Computed values

DFT-r2SCAN run on dicalcium iron hexahydride in Fm-3m finished: calculated band-gap energy = 2.02 eV
optB88-vdW run on Cr₂SnGe₃ in Amm2 finished: calculated band-gap energy = 0.00 eV
DFT-HSE06 run on Co5IrNi3 in P31m (remark: doubtful: the cell isn't fully relaxed) finished: calculated band-gap energy = 0.00 eV
DFT-HSE06 run on monoclinic VBiO₄ finished: calculated band-gap energy = 3.41 eV
SOGGA11 run on 3R-molybdenum(IV) selenide, -1.2% (0001) biaxial strain finished: calculated band-gap energy = 1.10 eV [observed: MoSe2 (R3m): optical gap 1.54 eV (nanostructure, 1 layer, photoluminescence)]
DFT-HSE06 run on FrSr₂F₅ in I4/mmm finished: calculated band-gap energy = 7.62 eV
DFT-HSE06 run on Zn₂Ge₂P₂SbAs in P1, +0.8% (001) biaxial strain finished: calculated band-gap energy = 1.14 eV
MS-B86bl run on Hg₂BC₂ in I4/mmm finished: calculated band-gap energy = 0.00 eV